Computed values

| Formula | Symmetry | Case | Functional | Remark | Result | experiment |
|---|---|---|---|---|---|---|
| C18H14O2Se2 | P-1, no. 2 | - | evGW0@r2SCAN | - | theoretical E_gap 2.1 eV | - |
| Al6 Ni1 Ti1 | C2, no. 5 | [100] axis strained uniaxially by -1.6% | MEAM (force field) | - | strain energy Es 1.234 meV per atom; axial stress under uniaxial loading (tensile positive) -1.634 GPa | - |
| Ge1 Li2 Ra1 Se4 | I-42m, no. 121 | [100] axis strained uniaxially by -0.8% | PBEsol | - | volume per atom 26 Å3/atom | - |
| CaZn2O3 | P3m1 | at 6 GPa | LDA | - | me* 0.24 m0 | - |
| Ba1 Mn2 Sn2 | I4/mmm, no. 139 | - | r2SCAN-L | - | magnetization M 0.0 Bohr magnetons per atom | - |
| Pt2B | Pnnm | - | PET-OMat-S (machine-learned potential) | - | E_f -0.3 eV atom⁻¹ | - |
| Pr2O2S (praseodymium oxysulfide) | P-3m1, no. 164 | - | MACE-MPA-0 (machine-learned potential) | - | E_f -3.2 eV atom⁻¹ | formation enthalpy -1743 kJ/mol (powder, average of compiled experimental values) |
| S6 W5 | P-31c, no. 163 | - | OFR2 | - | theoretical E_gap 0.0 eV | - |
| Fe1 V5 | Cmmm, no. 65 | - | r2SCAN+rVV10 | - | volume per atom 12 Å3/atom | - |
| SrNi2GaAl | I-4m2 | - | HSE06 | - | D(E) averaged from about 0.2 eV below to about 0.2 eV above EF 0.490 states/eV per atom | - |
| Ge6 K1 | Cmcm, no. 63 | - | HSE06 | - | volume per atom 23 Å3/atom | - |
| O1 S1 Y2 Zr6 | Fm-3m, no. 225 | - | PBEsol | - | D(E) averaged from about 0.2 eV below to about 0.2 eV above EF 0.726 states/eV per atom | - |
| Ba2Ca2Sb2Se | I4/mmm | - | LDA | - | theoretical E_gap 0.4 eV | - |
| Mn4 Mo1 Nb5 | P4/mmm, no. 123 | - | PET-OMat-S (machine-learned potential) | without LO-TO splitting | ω_max(Γ) 286 cm^-1 | - |
| Co7 Fe1 | Fm-3m, no. 225 | - | LAK | - | magnetization M 2.0 Bohr magnetons per atom | - |
| Al1 Cd1 Cu1 O3 | Cm, no. 8 | - | r²SCAN | - | volume per atom 12 Å3/atom | - |
| Hf5 Ta2 | C2/m, no. 12 | - | SevenNet-0 (machine-learned potential) | - | B0 111 GPa | - |
| Ca3 Nb2 O9 Ti1 | P-3m1, no. 164 | - | r²SCAN | - | D(E) averaged from about 0.4 eV below to about 0.4 eV above EF 0.218 states/eV per atom | - |
| Al2 Co4 Cr1 Ni1 | R-3m, no. 166 | - | SevenNet-0 (machine-learned potential) | - | elastic tensor component C44 50.41 GPa; Hill-averaged Poisson ratio 0.356; longitudinal wave velocity of the polycrystalline aggregate 5.885 km s⁻¹; transverse elastic wave velocity in the polycrystal 2.781 km s⁻¹; θD from the mean sound velocity 414.3 K | - |
| Cs3Cl2Br | P-6m2 | - | LDA | - | volume per atom 40 Å3/atom | - |
| Co1 Si4 Zr4 | C2/m, no. 12 | - | PBEsol | - | E_f -1.0 eV atom⁻¹ | - |
| AsSbSTe2 | Cm | on the lattice of InSbSTe2 | PBEsol | - | average nearest-neighbor distance ⟨dNN⟩ 2.684 angstrom; average distance from the As site to its 6 nearest neighbors 2.962 angstrom | - |
| Cu4 Pd1 | P42/m, no. 84 | - | WC | - | D(E) averaged from about 0.4 eV below to about 0.4 eV above EF 0.325 states/eV per atom | - |
| C2 Nb1 Si1 Ti3 | Cmcm, no. 63 | - | r²SCAN | - | D(E) averaged from about 0.4 eV below to about 0.4 eV above EF 0.392 states/eV per atom | - |